Calculated properties

Task: estimate the G0W0 with the Wannier-Mott model (from r2SCAN) result for Mg2SnSe4 in Pnma (remark: with the binding by the Wannier-Mott model).
Answer: theoretical optical bandgap at the G0W0/BSE level 2.84 eV

Task: estimate the G0W0 with the Bethe-Salpeter equation (from r2SCAN) result for β-Si3N4 in P63/m (remark: estimated for the indirect exciton, with the direct one at 6.52 eV).
Answer: theoretical optical bandgap at the G0W0/BSE level 6.28 eV
Measurements on Si3N4 (amorphous) find a band gap of 5.0 eV (stoichiometric).

Task: estimate the G0W0 with the Bethe-Salpeter equation (from r2SCAN) result for triclinic TeSO5 in #2.
Answer: theoretical optical bandgap at the G0W0/BSE level 4.88 eV, lowest G₀W₀-BSE excitation energy at Q = 0 4.89 eV and theoretical E_b of the optical-gap exciton 0.96 eV

Q: What does G0W0 with the Wannier-Mott model (from r2SCAN) give for tetragonal MgGeAs2 in #122 (remark: with the binding by the Wannier-Mott model)?
A: The theoretical optical bandgap at the G0W0/BSE level is 1.69 eV.

Task: estimate the G0W0 with the Bethe-Salpeter equation (from r2SCAN) result for tetragonal ZrSiO4 in #141 (remark: estimated for the indirect exciton, with the direct one at 6.56 eV).
Answer: theoretical optical bandgap at the G0W0/BSE level 6.28 eV
When it is measured, the band gap is 7.1 eV (estimate from synchrotron-excited luminescence spectra).

Q: What does G0W0 with the Bethe-Salpeter equation (from r2SCAN) give for wurtz-kesterite SnZnLi2S4?
A: The theoretical optical bandgap at the G0W0/BSE level is 3.71 eV, the lowest G₀W₀-BSE excitation energy at Q = 0 is 3.71 eV and the theoretical E_b of the optical-gap exciton is 0.26 eV.
Measurements on SnZnLi2S4 (Pc) find a band gap of 2.87 eV (powder, diffuse reflectance).

Task: estimate the G0W0 with the Bethe-Salpeter equation (from r2SCAN) result for Bi3SbO7 in P-1 (remark: estimated for the indirect exciton, with the direct one at 3.63 eV).
Answer: theoretical optical bandgap at the G0W0/BSE level 3.53 eV
In experiments on Bi3SbO7 (P-1), the band gap is 2.71 eV (powder, UV-vis diffuse reflectance).

Task: estimate the G0W0 with the Bethe-Salpeter equation (from r2SCAN) result for Cs2S2O6 in P63mc.
Answer: theoretical optical bandgap at the G0W0/BSE level 7.11 eV, lowest G₀W₀-BSE excitation energy at Q = 0 7.11 eV and theoretical E_b of the optical-gap exciton 1.58 eV

Task: estimate the G0W0 with the Bethe-Salpeter equation (from r2SCAN) result for monoclinic SiPN3 in #4 (remark: estimated for the indirect exciton, with the direct one at 6.16 eV).
Answer: theoretical optical bandgap at the G0W0/BSE level 6.05 eV

Q: What does G0W0 with the Wannier-Mott model (from r2SCAN) give for Al5As3S3 in Cm (remark: with the binding by the Wannier-Mott model)?
A: The theoretical optical bandgap at the G0W0/BSE level is 2.86 eV and the lowest G₀W₀-BSE excitation energy at Q = 0 is 2.86 eV.

Task: estimate the G0W0 with the Bethe-Salpeter equation (from r2SCAN) result for corundum (Al2O3).
Answer: theoretical optical bandgap at the G0W0/BSE level 9.22 eV, lowest G₀W₀-BSE excitation energy at Q = 0 9.22 eV and theoretical E_b of the optical-gap exciton 0.48 eV
Experimentally, it has a band gap of 9.0 eV (sapphire).

Task: estimate the G0W0 with the Bethe-Salpeter equation (from r2SCAN) result for monoclinic Li2SO4 in #14.
Answer: theoretical optical bandgap at the G0W0/BSE level 8.50 eV, lowest G₀W₀-BSE excitation energy at Q = 0 8.50 eV and E_b (lowest singlet exciton, G0W0 QP levels) 1.40 eV

Q: What does G0W0 with the Wannier-Mott model (from r2SCAN) give for tetragonal InNaGeSe4 in #82 (remark: with the binding by the Wannier-Mott model)?
A: The theoretical optical bandgap at the G0W0/BSE level is 3.04 eV and the lowest G₀W₀-BSE excitation energy at Q = 0 is 3.04 eV.

Q: What does G0W0 with the Bethe-Salpeter equation (from r2SCAN) give for trigonal MoSc2O6 in #150 (remark: estimated for the indirect exciton, with the direct one at 3.25 eV)?
A: The theoretical optical bandgap at the G0W0/BSE level is 3.13 eV.

Q: What does G0W0 with the Wannier-Mott model (from r2SCAN) give for cubic ordered Mg0.125Zn0.875Se in #216 (remark: with the binding by the Wannier-Mott model)?
A: The theoretical optical bandgap at the G0W0/BSE level is 2.78 eV.

Task: estimate the G0W0 with the Bethe-Salpeter equation (from r2SCAN) result for monoclinic ThRb3F7 in #8.
Answer: theoretical optical bandgap at the G0W0/BSE level 8.74 eV, lowest G₀W₀-BSE excitation energy at Q = 0 8.76 eV and theoretical E_b of the optical-gap exciton 1.46 eV

Q: What does G0W0 with the Wannier-Mott model (from r2SCAN) give for chalcopyrite MgSiAs2 in I-42d (remark: with the binding by the Wannier-Mott model)?
A: The theoretical optical bandgap at the G0W0/BSE level is 2.09 eV.
In experiments on it, the band gap is 1.83 eV.

Q: What does G0W0 with the Bethe-Salpeter equation (from r2SCAN) give for tetragonal GaNdBaO4 in #107 (remark: estimated for the indirect exciton, with the direct one at 5.08 eV; 4f levels left out)?
A: The theoretical optical bandgap at the G0W0/BSE level is 4.86 eV.

Task: estimate the G0W0 with the Bethe-Salpeter equation (from r2SCAN) result for ScAlN2 in Pmc21 (remark: estimated for the indirect exciton, with the direct one at 4.20 eV).
Answer: theoretical optical bandgap at the G0W0/BSE level 4.12 eV

Task: estimate the G0W0 with the Bethe-Salpeter equation (from r2SCAN) result for Ba2ZnO3 in C2/c.
Answer: theoretical optical bandgap at the G0W0/BSE level 4.51 eV, lowest G₀W₀-BSE excitation energy at Q = 0 4.51 eV and theoretical E_b of the optical-gap exciton 0.36 eV

Task: estimate the G0W0 with the Bethe-Salpeter equation (from r2SCAN) result for rhombohedral HfMgO3 in #161.
Answer: theoretical optical bandgap at the G0W0/BSE level 7.00 eV, lowest G₀W₀-BSE excitation energy at Q = 0 7.02 eV and theoretical E_b of the optical-gap exciton 0.66 eV

Q: What does G0W0 with the Bethe-Salpeter equation (from r2SCAN) give for Ba3Mo2O9 in R-3c?
A: The theoretical optical bandgap at the G0W0/BSE level is 3.50 eV, the lowest G₀W₀-BSE excitation energy at Q = 0 is 3.55 eV and the theoretical E_b of the optical-gap exciton is 1.28 eV.

Task: estimate the G0W0 with the Bethe-Salpeter equation (from r2SCAN) result for triclinic CdGe2O5 in #2 (remark: estimated for the indirect exciton, with the direct one at 4.20 eV).
Answer: theoretical optical bandgap at the G0W0/BSE level 4.01 eV

Task: estimate the G0W0 with the Bethe-Salpeter equation (from r2SCAN) result for β-TiAl2O5 (remark: estimated for the indirect exciton, with the direct one at 4.82 eV).
Answer: theoretical optical bandgap at the G0W0/BSE level 4.59 eV